First-principles data

1. MgScGaO4 (space group R3m, no. 160): SevenNet-0 (machine-learned potential) elastic constant C44 64.80 GPa, Hill-averaged Poisson ratio 0.321, longitudinal acoustic velocity (polycrystalline average) 7.437 km/s, speed of sound (shear waves, polycrystal) 3.817 km/s, elastic Debye temperature θD 562.4 K
2. Zr3TiC4 (space group Pm-3m), neutral Ti-on-Zr antisite, 32-atom cell: rev-vdW-DF2 near-Fermi-level density of states (DOS, window half-width ≈ 0.4 eV) 0.169 states/eV per atom
3. 1H-CaAlSi, Sn substitutional on Si, 1/8 substitution: DFT (PBE) substitutional energy 0.3 eV
4. HfSnO4 (space group P21/c), (001) surface, 10.8 Å film: DFT (PBE) computed minimum direct band gap 2.219 eV
5. ZrTiO4(100) surface (space group Pmma, no. 51), 3.9 Å thick film: r2SCAN0 computed minimum direct band gap 6.012 eV; vs expt.: bulk ZrTiO4 (alloy, Pbcn): band gap = 3.65 eV (diffuse reflectance at room temperature)
6. SiGe (space group R-3m): DFT (PBE) computed largest spacing between adjacent energy levels near the Fermi level 0.423 eV, computed E_LUMO − E_HOMO 0.423 eV; vs expt.: Si0.5Ge0.5 (alloy, amorphous): optical gap = 1.45 eV (film, hydrogenated a-Si,Ge:H, about 50 at.% Ge, glow discharge, Tauc plot)
7. CuNiSn8 (space group C222): PET-OMat-S (machine-learned potential) modulus of rigidity (Hill average) 17.47 GPa, Young's modulus E in the Hill approximation 46.18 GPa, highest zone-center phonon frequency of the computed cell 173.0 1/cm, E_mix (ref. CuSn4 and NiSn4, both Ccce) -1.760 meV per atom, Hill-averaged Poisson ratio 0.322, longitudinal acoustic velocity (polycrystalline average) 3.005 km/s
8. In2GaSe3 (space group Cm), sheet, 1 layer: PBE+D3(BJ) (remark: doubtful) electron affinity 4.3 eV
9. BaSi(001) surface (space group Cmcm, no. 63), 6.1 Å thick film: DFT (PBE) near-Fermi-level density of states (DOS, window half-width ≈ 0.2 eV) 1.089 states/eV per atom
10. Ti3CN2(10-10) surface (space group P-3m1, no. 164), 7.9 Å thick film: DFT (PBE) ⟨dNN⟩ 1.986 Å, film thickness measured between the outermost atomic centers 6.610 Å, shortest interatomic distance 1.897 Å
11. LaBi3Sc2Al2O12 (space group P-4, no. 81): DFT (PBEsol) atomic volume 12 Å^3/atom
12. Co3Fe3P4 (space group Pmm2): DFT (PBE) near-Fermi-level density of states (DOS, window half-width ≈ 0.4 eV) 0.818 states/eV per atom, spin polarization near EF -55.11 %, highest spin magnetic moment among all atomic sites 1.505 Bohr magnetons
13. orthorhombic PtSi, neutral interstitial Si, supercell of 32 atoms, under platinum-rich conditions: DFT (PBE) (remark: doubtful: it includes the strain energy of another functional's geometry) defect formation enthalpy ΔHf 6.8 eV
14. SrPd2As2 (space group I4/mmm, no. 139), Ag substitutional on Pd, doped with 10% silver: WC near-Fermi-level density of states (DOS, window half-width ≈ 0.4 eV) 0.395 states/eV per atom
15. Sc2Se2Te (space group R-3m, no. 166), nanosheet, 1-layer-thick film: rev-vdW-DF2 computed energy gap 1.1 eV
16. TaWAs4 (space group Cm, no. 8), neutral As antisite on the W site, periodic cell with 36 atoms: DFT (PBE) average outward displacement of the defect's nearest neighbors 0.085 Å, largest host-atom relaxation distance 0.184 Å
17. InGaSSe (space group R3m, no. 160): rSCAN effective mass of electrons 0.15 m_0
18. In4PSb3 (space group Pmm2), neutral Sb vacancy (site 2 of 2), 32-atom cell: DFT (r2SCAN) (remark: doubtful) net magnetic moment of the simulation cell (spin only) 0.366 Bohr magnetons, highest spin magnetic moment among all atomic sites 0.034 Bohr magnetons
19. Si-I(110) surface, 17.4 Å thick hydrogen-passivated film: DFT (r2SCAN) (remark: doubtful: it includes the strain energy of another functional's geometry) excess energy per unit surface area vs. the bulk and free H2 molecules 0.151 J m-2
20. SnGeSb4Te8 (space group Cm, no. 8): PET-OMat-S+D3(BJ) (machine-learned potential) ΔHf -0.1 eV atom⁻¹
21. zinc-blende BP(110) surface (space group F-43m, no. 216), 6.4 Å thick film: hybrid DFT (HSE06) computed energy gap 1.4 eV; vs expt.: bulk BP (zinc blende, F-43m): band gap = 2.0 eV
22. SiC3 (space group Cm, no. 8): GFN1-xTB (tight binding) atomic volume 9 Å^3/atom
23. Ti2NbVO8 (space group Immm, no. 71): SevenNet-l3i5 (machine-learned potential) atomic volume 11 Å^3/atom
24. In2GaP3 (space group P3m1, no. 156), neutral vacancy on the Ga sublattice, supercell size: 24 atoms, reference: pure elements: DFT (r2SCAN) (remark: doubtful) defect formation enthalpy ΔHf 4.5 eV
25. Sn3MgO4 (space group Amm2), sheet, 1 layer: vdW-DF computed minimum direct band gap 2.879 eV
26. AgTlTe(010) surface (space group Pnma, no. 62), 7.3 Å thick film: DFT (r2SCAN) ⟨dNN⟩ 2.907 Å, film thickness measured between the outermost atomic centers 5.254 Å, shortest interatomic distance 2.745 Å
27. Ba2ZrSnO6 (space group P4/mmm, no. 123): revPBE atomic volume 15 Å^3/atom
28. rock-salt InN, neutral vacancy on the In sublattice, periodic cell with 32 atoms: DFT (PBE) average outward displacement of the defect's nearest neighbors 0.166 Å, largest host-atom relaxation distance 0.166 Å
29. GeSi2N4 (space group Pm), Sb substituting for Ge (site 2 of 2), 1 in 4: PBEsol+D3(BJ) (remark: doubtful: it includes the strain energy of another functional's geometry) substitutional energy 4.4 eV
30. CaBAs (space group C2/m, no. 12): DFT (PBEsol) atomic volume 21 Å^3/atom
31. VMnP (space group P4/nmm, no. 129): DFT (PBEsol) (remark: doubtful: it includes the strain energy of another functional's geometry) ΔHf -0.8 eV atom⁻¹
32. Zn2Al5 (space group C2/m): SevenNet-0 (machine-learned potential) modulus of rigidity (Hill average) 15.54 GPa, Young's modulus E in the Hill approximation 43.32 GPa